Computed values

- Hf3Zr3C2N4 (P3m1), Ge substituting for C (next to 6 Zr), 1 in 6: LDA density of states within about 0.4 eV of the Fermi level 0.288 states/eV per atom
- Cs2HgF5 (P4/mmm, No. 123), neutral F-site vacancy (VF) (5-fold site), 32-atom cell: r2SCAN+SOC density of states within about 0.4 eV of the Fermi level 0.393 states/eV per atom
- CaScCu2Ge2 (P-3m1, No. 164): r2SCAN density of states within about 0.4 eV of the Fermi level 0.345 states/eV per atom
- Au4Ag (I4/mmm, No. 139), Mg substituting for Ag (MgAg), 1 in 5: PBEsol density of states within about 0.4 eV of the Fermi level 0.258 states/eV per atom
- CrFeAs (P-62m, No. 189): optPBE-vdW (remark: not the ground state) density of states within about 0.4 eV of the Fermi level 1.033 states/eV per atom, spin polarisation near the Fermi level 22.08 %, largest spin moment on one atom 1.933 μB [expt.: ordered moment 0.89 μB (single crystal, for Cr, 2.5 K, single-crystal neutron diffraction)]
- Sc2TeS (P63/mmc): PBEsol density of states within about 0.4 eV of the Fermi level 0.378 states/eV per atom, shear modulus (Hill average) 53.79 GPa, Young's modulus (Hill average) 134.6 GPa, elastic constant C11 139.3 GPa, elastic constant C12 57.27 GPa, elastic constant C13 65.86 GPa
- La7RuPt4 (Cm, No. 8), Co substituting for Pt (CoPt) (site 4 of 4), 1 in 12: HSE06 density of states within about 0.4 eV of the Fermi level 0.590 states/eV per atom
- NbMo5PtAg (Pmm2), Au substituting for Ag, 1 in 4: PBEsol density of states within about 0.4 eV of the Fermi level 0.980 states/eV per atom
- Ta2Ru (Cmcm, No. 63), neutral Ru antisite on the Ta site (RuTa) (next to 6 Ru and 8 Ta), 36-atom cell: PBEsol density of states within about 0.4 eV of the Fermi level 0.752 states/eV per atom
- MgLa7 (Fm-3m, No. 225), neutral Mg-site vacancy (VMg), 32-atom cell: WC density of states within about 0.4 eV of the Fermi level 1.441 states/eV per atom
- CaMg2Cu2 (I4/mmm), Co substituting for Cu, 1 in 10: vdW-DF-cx density of states within about 0.4 eV of the Fermi level 0.513 states/eV per atom
- Mn2Co8Al3In3 (Pm): PBEsol density of states within about 0.4 eV of the Fermi level 0.733 states/eV per atom, spin polarisation near the Fermi level 22.56 %, largest spin moment on one atom 2.989 μB, energy of mixing from MnCo4In3 and MnCo4Al3 in the R-3m structure 43.27 meV/atom
- Y6NiIn2 (P-62m, No. 189), Ta substituting for Y (TaY) (14-fold site), 1 in 18: TM density of states within about 0.4 eV of the Fermi level 1.253 states/eV per atom
- BaGa2Si2 (Cmcm), neutral O interstitial, 30-atom cell: vdW-DF-cx density of states within about 0.4 eV of the Fermi level 0.178 states/eV per atom
- LaSc2NO2 (P-3m1, No. 164): HSE06 density of states within about 0.4 eV of the Fermi level 0.172 states/eV per atom
- ZrPtPd4 (F-43m, No. 216): HSE06 density of states within about 0.4 eV of the Fermi level 0.472 states/eV per atom, shear modulus (Hill average) 65.81 GPa, Young's modulus (Hill average) 177.2 GPa, elastic constant C11 276.0 GPa, elastic constant C12 149.6 GPa, elastic constant C44 67.60 GPa
- Sc4P3Se (Pm-3m, No. 221): PBEsol density of states within about 0.4 eV of the Fermi level 0.232 states/eV per atom, shear modulus (Hill average) 67.98 GPa, Young's modulus (Hill average) 167.3 GPa, elastic constant C11 238.4 GPa, elastic constant C12 35.83 GPa, elastic constant C44 51.80 GPa
- Y5S7 (C2/m), neutral S vacancy (site 4 of 4), 36-atom cell: LDA density of states within about 0.4 eV of the Fermi level 0.241 states/eV per atom
- NiIrCu12 (P-1, No. 2): PBEsol density of states within about 0.4 eV of the Fermi level 0.543 states/eV per atom, highest zone-centre vibration of the computed cell 264.7 cm⁻¹, energy of mixing from NiCu6 and IrCu6 in the C2/m structure -1.763 meV/atom
- BaNi2SnSb (P4/nmm, No. 129), Mg substituting for Sn (MgSn), 10% Mg: PBEsol density of states within about 0.4 eV of the Fermi level 0.726 states/eV per atom
- TaSi2C3 (Cm), Sc substituting for Ta (site 2 of 2), 1 in 6: HSE06 density of states within about 0.4 eV of the Fermi level 0.156 states/eV per atom
- Ba2Au4AgGa3 (P-4m2, No. 115), Ge substituting for Ga (GeGa) (4-fold site), 1 in 12: HSE06 density of states within about 0.4 eV of the Fermi level 0.414 states/eV per atom
- MgSc2Pd3 (P-3m1): vdW-DF3-opt1 density of states within about 0.4 eV of the Fermi level 0.585 states/eV per atom
- Ba4In2O (P2_1/m, No. 11): N12 density of states within about 0.4 eV of the Fermi level 0.824 states/eV per atom
- Hf5Ta2C7 (P-1, No. 2), neutral Hf antisite on the Ta site (HfTa), 28-atom cell: rev-vdW-DF2 density of states within about 0.4 eV of the Fermi level 0.182 states/eV per atom
- V2W (Fd-3m, No. 227), Fe substituting for W (Fe_W), 12.5% Fe: TM density of states within about 0.4 eV of the Fermi level 0.692 states/eV per atom, spin polarisation near the Fermi level 19.16 %, net spin moment of the cell 3.744 μB, largest spin moment on one atom 2.678 μB
- Pt3Ni5 (Cmmm, No. 65), neutral Pt-site vacancy (VPt) (next to 10 Ni and 2 Pt), 32-atom cell: optPBE-vdW density of states within about 0.4 eV of the Fermi level 1.537 states/eV per atom, spin polarisation near the Fermi level -43.70 %, net spin moment of the cell 16.46 μB, largest spin moment on one atom 0.734 μB
- La2Au3Zn6 (P31m, No. 157), neutral Au-site vacancy (VAu), 33-atom cell: BEEF-vdW density of states within about 0.4 eV of the Fermi level 0.609 states/eV per atom
- Ru2CuO6 (P42/mnm), neutral H interstitial, 36-atom cell: r2SCAN density of states within about 0.4 eV of the Fermi level 0.565 states/eV per atom
- YNi3Cu9 (P-1): r2SCAN+rVV10 density of states within about 0.4 eV of the Fermi level 0.497 states/eV per atom
- Ba8RhAu4 (R-3m), neutral Rh-on-Au antisite (site 1 of 2), 26-atom cell: PBEsol density of states within about 0.4 eV of the Fermi level 0.736 states/eV per atom
- W4IrCuAl10 (P4/mmm, No. 123): LDA density of states within about 0.4 eV of the Fermi level 0.401 states/eV per atom